DFT results

alpha-SnSe (space group Pnma) by HSE06, corrected for spin-orbit coupling => calculated smallest direct band-gap energy Eg,dir 1.41 eV [experiment: smallest direct gap 1.3 eV (bulk)]
PbCu2O2 (space group C2/c, #15) by r²SCAN => calculated smallest direct band-gap energy Eg,dir 0.99 eV [experiment: band gap 1.7 eV (powder, optical measurement)]
pyrite-type zinc disulfide, r2SCAN-optimized structure by G₀W₀@PBE => calculated smallest direct band-gap energy Eg,dir 2.89 eV
rhombohedral B4C (space group R-3m) by HSE06 => calculated smallest direct band-gap energy Eg,dir 2.54 eV [experiment: band gap 2.0 eV (icosahedral)]
antifluorite lithium oxide, r2SCAN-optimized structure by HSE06 => calculated smallest direct band-gap energy Eg,dir 7.16 eV
monoclinic gallium oxide, r2SCAN-optimized structure by r²SCANh => calculated smallest direct band-gap energy Eg,dir 3.97 eV [experiment: smallest direct gap 4.9 eV (β, ARPES)]
Ba2In2Se5 (space group Pbca) by HSEsol => calculated smallest direct band-gap energy Eg,dir 2.33 eV
SnP2S6 (space group R3, #146) by HSE06+D3 => calculated smallest direct band-gap energy Eg,dir 2.44 eV
Li2TiGeO5 (space group P4/nmm, #129) by PBEsol => calculated smallest direct band-gap energy Eg,dir 3.89 eV
SrHfO3 (space group Pnma), on the r2SCAN structure by G₀W₀@r²SCAN, plus r²SCAN's shift by spin-orbit coupling => calculated smallest direct band-gap energy Eg,dir 6.47 eV [experiment: SrHfO3 (Pnma): band gap 6.1 eV (film, spectroscopic ellipsometry)]
Ruddlesden-Popper strontium orthotitanate, r2SCAN-optimized structure by B3LYP => calculated smallest direct band-gap energy Eg,dir 4.00 eV
disodium octaborate (Na2B8O13) (space group P21/c, #14) by vdW-DF-cx => calculated smallest direct band-gap energy Eg,dir 5.54 eV